DFT results

[EAM (force field)] FeCoPdNi (Pmm2): GH = 50.18 GPa, aggregate Young's modulus Y (VRH) = 136.3 GPa, Poisson's ratio νH in the Hill approximation = 0.358, speed of sound (longitudinal, polycrystalline) = 4.891 km/s, transverse sound velocity vt of the polycrystalline aggregate = 2.302 km/s, elastic Debye temperature θD = 334.4 K
[PET-OMat-S (machine-learned potential)] CoRuGeSi (Pm): GH = 83.70 GPa, aggregate Young's modulus Y (VRH) = 217.0 GPa, Poisson's ratio νH in the Hill approximation = 0.296, speed of sound (longitudinal, polycrystalline) = 6.009 km/s, transverse sound velocity vt of the polycrystalline aggregate = 3.234 km/s, elastic Debye temperature θD = 451.2 K
[MEAM (force field)] Mn2FeCo (Pmmm) (remark: doubtful: it relaxed to a cell whose proportions differ from the given one's by over 8%): GH = 46.07 GPa, aggregate Young's modulus Y (VRH) = 126.9 GPa
[SevenNet-l3i5 (machine-learned potential)] face-centered cubic Al: GH = 17.53 GPa, aggregate Young's modulus Y (VRH) = 48.83 GPa, elastic constant C11 = 103.6 GPa, elastic constant C12 = 62.04 GPa, elastic constant C44 = 15.64 GPa; vs measured: shear modulus 25 GPa (approximate), Young's modulus 70 GPa (bulk), C11 106.8 GPa (single crystal, 300 K), C12 62.6 GPa (single crystal, 293 K, ultrasonic), C44 28.4 GPa (cubic, single crystal)
[PET-OMat-S (machine-learned potential)] Ga₂SbP₂As (Imm2): GH = 23.62 GPa, aggregate Young's modulus Y (VRH) = 59.81 GPa
[LDA] Cd₂STe (P-4m2): GH = 15.88 GPa, aggregate Young's modulus Y (VRH) = 43.35 GPa, elastic constant C11 = 82.68 GPa, elastic constant C12 = 32.72 GPa, elastic constant C13 = 46.48 GPa
[PET-OMAD-S (machine-learned potential)] half-Heusler MgAuSn: GH = 30.82 GPa, aggregate Young's modulus Y (VRH) = 80.93 GPa, elastic constant C11 = 104.7 GPa, elastic constant C12 = 55.63 GPa, elastic constant C44 = 35.89 GPa, Poisson's ratio νH in the Hill approximation = 0.313
[PET-OMat-S (machine-learned potential)] ScMg (Pm-3m), on the lattice of CeMg: GH = 15.88 GPa, aggregate Young's modulus Y (VRH) = 39.30 GPa, elastic constant C11 = 31.33 GPa, elastic constant C12 = 21.76 GPa, elastic constant C44 = 33.34 GPa, Poisson's ratio νH in the Hill approximation = 0.237